Computed values

crystal  symmetry  case  method  result  expt.
Co3NiCu2  P4mm  -0.5% biaxial strain in the (001) plane  DFT (PBEsol)  net magnetic moment μ 0.89 μB per atom  -
Ti3VN4  Cmmm, no. 65  -1.5% equibiaxial strain in (001)  r2SCAN meta-GGA  longest Ti bond length in the first coordination shell 2.102 Å; out-of-plane strain ε⊥ for the (001) orientation 0.944 %  -
TiV2Cu  P4mm, no. 99  -  RPA@r2SCAN  E_form 0.04 eV atom⁻¹  -
UBiTe  P4/nmm  -  HSE06 hybrid DFT  net magnetic moment μ 0.94 μB per atom  saturation moment per atom = 0.7333 μB (single crystal, along c, 2 K, VSM magnetisation against field)
VS  Pnma, no. 62  -  r2SCAN meta-GGA  mean atomic volume 13.5 Å³/atom  volume = 14.11 Å³/atom (diffraction)
WRh3  Pm-3m, no. 221  -  PET-MAD-S 1.6 (machine-learned potential)  lowest zone-center optical phonon frequency (negative if imaginary) 109.0 cm^-1  -
ZnCd3STe3  P3m1, no. 156  -  PET-OMat-S (machine-learned potential)  mean atomic volume 32.2 Å³/atom  -
TiNbSi4  F222, no. 22  -  r2SCAN meta-GGA  longest Nb bond length in the first coordination shell 2.825 Å  -
As7PS12  Pm, no. 6  -  r2SCAN+D3(BJ)  hole effective mass (harmonic mean over directions) 1.046 m_0  -
Nb2TiN3  Immm, no. 71  +1.5% equibiaxial strain in (100)  r2SCAN meta-GGA  a-axis length 3.017 Å; b 4.413 Å; unit cell dimension c 9.472 Å; volumetric mass density 7.261 g/cm3; mean nearest-neighbour distance 2.155 Å; distance from niobium to the closest atom in its first coordination shell 2.215 Å  -
MnAgIn2Te4  I-42m, no. 121  -  HSE06 hybrid DFT  mean atomic volume 35.3 Å³/atom  -
Ca5Pb4Al  P4/mmm  -  r2SCAN-L  N(E) within ~0.2 eV of EF 0.391 states/eV per atom  -
Ga8TeSe4S3  P3m1  -1.6% biaxial strain in the (0001) plane  PET-OMAD-S+D3(BJ) (machine-learned potential)  mean atomic volume 21.9 Å³/atom  -
Y2SeO6  I-42m, no. 121  -2% equibiaxial strain in (110)  TPSSh  theoretical minimum direct band gap 4.983 eV  -
CaIn2SiO6  Cc, no. 9  -3.6% equibiaxial strain in (001)  rev-vdW-DF2  theoretical electronic band gap 2.36 eV  -
Sn4H8N2S2  C2/c, no. 15  -  r2SCAN meta-GGA  average electron effective mass 0.68 m_0  -